Q: What does r2SCAN meta-GGA give for MgGa2SiN4 (space group I-42m)?
A: The mean atomic volume is 11 Å^3/atom.

Q: What does r2SCAN meta-GGA give for K2BaCr2O8 (space group R-3m)?
A: The mean atomic volume is 16 Å^3/atom.

Task: estimate the r2SCAN meta-GGA result for PuRu$_2$Si$_2$ (space group I4/mmm).
Answer: mean atomic volume 17 Å^3/atom

Experiment gives CaMgSiO4 (Pnma) a volume of 12.20 Å³/atom (diffraction).
Q: What does r2SCAN meta-GGA give for monticellite (CaMgSiO4) (space group Pnma)?
A: The mean atomic volume is 12 Å^3/atom.